DFT results

Calculations on AgAlGeTe4 (No. 82) with r2SCAN+rVV10 yield a volume of 30.9 Å³ per atom.

As measured, MoSeS (Janus 1H monolayer, P3m1) has an optical gap of 1.75 eV (monolayer, 77 K, photoluminescence). Calculations on molybdenum sulfide selenide (No. 187) with HSE06 yield a calculated band-gap energy of 0.98 eV.

With r2SCAN+rVV10, we obtain for Cr2SeCl2 (No. 194) a density ρ of 4.09 g cm⁻³, an energy above the convex hull of competing phases of 31 meV/atom, an energy of cohesion of 3.69 eV/atom and a DOS at E_F of 0.32 per eV per atom.

With PBEsol, fully quasi-harmonic, we obtain for CaC6 (R-3m) a mean linear thermal expansion coefficient at 300 K (full QHA, PBEsol) of 6.5 ppm/K.

With r2SCAN+rVV10, we obtain for Ba7In2SbN2 (No. 65) an enthalpy of formation of -0.80 eV/atom.

With PBEsol, we obtain for ScNbSnB2 (No. 156) a mean linear thermal expansion coefficient at 300 K (full QHA, PBEsol) of 7.4 ppm/K and a magnitude ratio of negative to positive mode contributions to the CTE at 300 K (PBEsol) of 0.0 %.

Calculations on LiGeI3 (No. 148) with optB86b-vdW yield a net spin moment of 0.00 Bohr magnetons per atom.

With r2SCAN, of the electrons alone, at long wavelengths, we obtain for KBr2(ClO2) (No. 5) an index of refraction of 2.059 and a Δn of 1.407.

Experimentally, CaGa2S4 (orthorhombic, Fddd) has a band gap of 4.2 eV. Calculations on calcium thiogallate (No. 66) with HSE06 yield a calculated min. direct gap of 3.91 eV.

With r2SCAN, we obtain for LiTiAs (Pnma) an enthalpy of formation of -0.82 eV/atom.

Calculations on CaZnP2 (No. 123) with r2SCAN yield a width of the energy window where the principal components of Re ε differ in sign of 0.00 eV, a chroma of 6, a L* of 80, a CIELAB a* of 4, a b* value of 5 and a smallest eigenvalue of the plasma frequency tensor of 3.90 eV.

With r2SCAN+rVV10, we obtain for Sr2Sb2O2S3 (No. 12) a net spin moment of 0.00 Bohr magnetons per atom.

With GW (G0W0 from r2SCAN), we obtain for NaZnAs (Pca21) (start: r²SCAN) a calculated band-gap energy of 1.57 eV.

Calculations on Li2PdZn (No. 216) (wavelength: 633, thickness: 10) with PBE yield a smallest eigenvalue of the plasma frequency tensor of 6.38 eV, a reflectance at 633 nm of 76 %, a LSPR quality factor −ε′/ε″ (λ = 633 nm) of 1.62, a L* of 86, a CIELAB a* of 5 and a b* value of 9.

Calculations on SrIrSi (P213) with r2SCAN, harmonic yield a r2SCAN-calculated lowest optical vibrational frequency at Γ (minus sign for imaginary modes) of 55 cm-1, a frequency of the top phonon branch at Γ at the r2SCAN level, ignoring LO-TO splitting of 393 cm-1, a r2SCAN frequency of the softest cell-doubling mode (imaginary shown as negative) of 37 cm-1, a max. imag. phonon freq. (r2SCAN, listed as negative, 0 if none) of 0 cm-1, a maximum phonon wavenumber at the r2SCAN level of 396 cm-1 and a mode-averaged phonon frequency ω_avg from the r2SCAN meta-GGA of 166 cm-1.

With r2SCAN+rVV10, we obtain for ScRhP (No. 62) a volume of 15.0 Å³ per atom.

Calculations on BiThTe (No. 129) with r2SCAN yield a width of the energy window where the principal components of Re ε differ in sign of 0.82 eV, a chroma of 7, a L* of 68, a CIELAB a* of -2, a b* value of -7 and a smallest eigenvalue of the plasma frequency tensor of 1.28 eV.

With r2SCAN, from the Fermi surface, we obtain for BaCoP2 (No. 63) a mean plasma frequency of 0.59 eV.

With r2SCAN, we obtain for CaMg2Pt2 (No. 123) a volume of 20.5 Å³ per atom.

Calculations on Li2MgCd (No. 225) with r2SCAN yield a density ρ of 3.39 g cm⁻³, an energy above the convex hull of competing phases of 13 meV/atom, an energy of cohesion of 1.65 eV/atom and a DOS at E_F of 0.33 per eV per atom.

With PBEsol, we obtain for ScPd2Be3 (No. 191) a net spin moment of 0.00 Bohr magnetons per atom.

Calculations on thallium hexachloroplatinate (No. 225) with the Bethe-Salpeter equation (on r2SCAN's bands) yield a lowest singlet exciton binding energy from the Bethe–Salpeter equation of 0.996 eV and an exciton singlet–triplet splitting of 308.2 meV.

Calculations on Sc3CuAl3Ge2 (No. 189) with r2SCAN yield a net spin moment of 0.00 Bohr magnetons per atom.

Calculations on RbSnCl2F (No. 8) with r2SCAN yield a volume of 28.4 Å³ per atom.